[PBE] monoclinic Pb2Si3C5(100) slab in C2, slab thickness = 15.0 Å: ionization potential = 4.0 eV
[r2SCAN] 4H-Ge(10-10) slab, H-passivated thin film, t = 13.9 Å: ionization potential = 4.4 eV
[PW91] cubic ZnTe(110) slab, slab thickness = 10.7 Å: ionization potential = 5.2 eV [expt.: ionisation energy 5.76 eV ((110) face)]
[PBE] β-Si3N4 in P63/m, (0001) surface, 5.9 Å film: ionization potential = 6.2 eV
[HSEsol] alpha-SnS in Pnma, (110) surface, 7.6 Å film: ionization potential = 5.6 eV [expt.: SnS (Pnma): ionisation energy 4.71 eV (single crystal, 300 K, XPS)]
[HSE06@PBE] 4H-SiC(10-10) slab, H-passivated thin film, t = 5.3 Å: ionization potential = 5.7 eV
[LDA] monoclinic Sb2SeTe2 in Pm, two-dimensional crystal, 3 layers thick (remark: doubtful): ionization potential = 5.2 eV
[PBE] monoclinic TaVO5(010) slab in P21/m, slab thickness = 9.4 Å: ionization potential = 6.4 eV
[HSE06@PBE] rock salt CsCl(001) slab, slab thickness = 13.8 Å: ionization potential = 6.8 eV [expt.: CsCl (Pm-3m): ionisation energy 7.71 eV (photoelectric threshold)]
[PBE0@PBE] monoclinic GeSiO4(001) slab in P21, slab thickness = 21.4 Å: ionization potential = 9.9 eV
[revPBE] rutile TiO2(100) slab, slab thickness = 6.9 Å: ionization potential = 7.6 eV [expt.: TiO2 (P42/mnm): ionisation energy 8.2 eV ((110) face)]
[PBE+D3] 4H-SnS2 in P63mc, two-dimensional crystal, 3 layers thick: ionization potential = 6.7 eV [expt.: SnS2 (P-3m1): ionisation energy 6.44 eV (single crystal, 300 K, slight surface contamination, possible band bending, XPS)]
[r2SCAN] tetragonal ScInN2(110) slab in P4/mmm, slab thickness = 9.1 Å: ionization potential = 3.9 eV
[LDA] 2H-InAs(11-20) slab, slab thickness = 6.5 Å: ionization potential = 5.4 eV [expt.: InAs (F-43m): ionisation energy 5.42 eV]
[HSE06@PBE] antifluorite Na2O(111) slab, slab thickness = 16.0 Å: ionization potential = 4.3 eV
[PBEsol] rock salt PbTe(001) slab in Fm-3m, slab thickness = 12.9 Å: ionization potential = 4.6 eV [expt.: PbTe (Fm-3m): ionisation energy 4.9 eV (photoemission threshold)]
[PBEsol] trigonal MgBe2As2(11-20) slab in P-3m1, slab thickness = 15.1 Å: ionization potential = 4.4 eV
[PBE0] SnSi2 in I41/amd, (101) surface, 4.0 Å film, hydrogen-capped: ionization potential = 5.5 eV
[HSE06@PBE] In2AlP3 in Imm2, (010) surface, 18.2 Å film: ionization potential = 5.7 eV
[LAK] tetragonal In3Ga2As5(100) slab in I-4m2, slab thickness = 8.5 Å: ionization potential = 5.2 eV
[r2SCAN] CuAsS, (001) surface slab, ≈11 Å thick, As → Li substitution at the outermost As sites: ionization potential = 4.5 eV
[PBE+D3(BJ)] hexagonal InGaSe2 in P63mc, two-dimensional crystal, 3 layers thick (remark: doubtful): ionization potential = 5.1 eV
[HSE06@PBE] tetragonal MgZnO2(110) slab in P4/mmm, slab thickness = 12.6 Å: ionization potential = 5.8 eV
[PBE+D3] monoclinic In3AlGaN2As3(010) slab in Cm, slab thickness = 7.8 Å: ionization potential = 5.0 eV
[LDA] α-GeSe, two-dimensional crystal, 4 layers thick: ionization potential = 4.5 eV [expt.: GeSe (orthorhombic layered, Pnma): ionisation energy 5.48 eV (XPS)]
[RPBE] monoclinic Ge2SSe(010) slab in Cm, slab thickness = 9.6 Å: ionization potential = 4.5 eV [expt.: Ge2SSe (alloy, Pnma): ionisation energy 5.6 eV (XPS)]
[r2SCAN] orthorhombic In2GaAs2Sb(010) slab in Imm2, slab thickness = 12.9 Å: ionization potential = 4.7 eV
[PBE] monoclinic InGaAlP3(010) slab in Cm, slab thickness = 8.0 Å: ionization potential = 5.5 eV
[PBE+D3(BJ)] Janus PtSSe in P3m1, sheet, 2 layers (remark: doubtful): ionization potential = 5.7 eV
[PBEsol] trigonal LaYO3(11-20) slab in P3m1, slab thickness = 7.6 Å: ionization potential = 4.2 eV
[PBE] rhombohedral InAlSbBi(11-20) slab in R3m, slab thickness = 6.9 Å: ionization potential = 4.5 eV
[HSE06@PBE] monoclinic ZrO2 in P21/c, (001) surface, 10.6 Å film: ionization potential = 8.4 eV